First-principles data

crystal & space group & system & method & result & experimental value \\
\hline
Au$_2$InBi & P4/mmm, No. 123 & -2.25% uniaxial strain along [100] & PBEsol+D3 & computed band gap 0.0 eV & - \\
β-CuCNS & P6$_3$mc, No. 186 & -1.5% uniaxial strain along [11-20] & DD-r2SCANH & computed smallest direct gap 4.197 eV & CuCNS (rhombohedral beta-CuCNS, R3m): smallest direct gap = 3.84 eV (film, UV-vis absorption) \\